DFT results

TaNbS₄ (P3̄m1, no. 164)
functional: PBE+D3(BJ)
volume: 18.8 Å³/atom

rhombohedral SbI3 (R-3)
functional: PET-MAD-S 1.6+D3(BJ) (machine-learned potential)
volume: 40.8 Å³/atom
experimental value: volume = 42.20 Å³/atom (diffraction)

AgMgAuSn (F4̄3m, no. 216), 3 GPa
functional: SevenNet-0 (machine-learned potential)
volume: 19.2 Å³/atom

CaMn₂Sb₂ (P3̄m1, no. 164), 4 GPa
functional: DFT-PBE
volume: 23.7 Å³/atom

In₄PO₄I (C2/m, no. 12), +3% axial strain in the [100] direction
functional: DFT-PBEsol
volume: 19.1 Å³/atom

LiCuZrS₃ (Cmcm, no. 63), +1.5% (001) biaxial strain
functional: PET-MAD-S 1.6+D3(BJ) (machine-learned potential)
volume: 18.2 Å³/atom

In₅AlAs₆ (Cm, no. 8), -3% axial strain in the [100] direction
functional: DFT-r2SCAN
volume: 27.1 Å³/atom

lead titanium oxide (PbTiO₃) (Amm2, no. 38)
functional: DFT-PBE
volume: 13.0 Å³/atom
experimental value: PbTiO3 (P4mm): volume = 12.68 Å³/atom (298 K, diffraction)

HfZrSn2S8 (Pm), -1% biaxial strain in the (001) plane
functional: PBE+D3(BJ)
volume: 22.1 Å³/atom

ScIn₃O₆ (R3̄, no. 148)
functional: DFT-PBE
volume: 12.9 Å³/atom

Pb₂SnSeTe₂ (Imm2, no. 44), +0.8% (010) biaxial strain
functional: CHGNet 0.3.0 (machine-learned potential)
volume: 32.9 Å³/atom

NbWS2Se2 (P-6m2)
functional: GFN1-xTB (tight binding)
volume: 17.4 Å³/atom

Al₃PAsSb (P3m1, no. 156)
functional: PET-MAD-S 1.6 (machine-learned potential)
volume: 24.2 Å³/atom

In₃AlGa₂N₆ (P31m, no. 157)
functional: PBE+D4
volume: 13.4 Å³/atom

In₆AlGaS₈ (Amm2, no. 38), +2.4% (010) biaxial strain
functional: MACE-MPA-0 (machine-learned potential)
volume: 27.6 Å³/atom

HfZrS₄ (P1, no. 1)
functional: PET-OMat-S+D3(BJ) (machine-learned potential)
volume: 21.7 Å³/atom

Pb₃SnTi₂O₉ (Cmmm, no. 65)
functional: DFT-PBEsol
volume: 12.6 Å³/atom

WMoO₆ (Fm3̄m, no. 225), +3% (001) biaxial strain
functional: PET-OMat-S (machine-learned potential)
volume: 14.9 Å³/atom

GaAlN₂ (R3m, no. 160)
functional: PBE+D3(BJ)
volume: 11.0 Å³/atom

HfSiO4 (C2)
functional: DFT-PBEsol
volume: 23.3 Å³/atom
experimental value: HfSiO4 (I41/amd): volume = 10.73 Å³/atom (diffraction)

ilmenite-type magnesium metastannate (R3̄, no. 148), -0.5% (0001) biaxial strain
functional: WC
volume: 11.6 Å³/atom

Ir₂CoNi₅Si₈ (Pm, no. 6), -1% axial strain in the [010] direction
functional: MACE-MPA-0 (machine-learned potential)
volume: 12.7 Å³/atom

BAlAsSb (P3m1, no. 156), 4 GPa
functional: CHGNet 0.3.0 (machine-learned potential)
volume: 19.7 Å³/atom

MnFe₂Ni₉ (P3̄m1, no. 164), +3% (0001) biaxial strain
functional: DFT-PBE
volume: 11.7 Å³/atom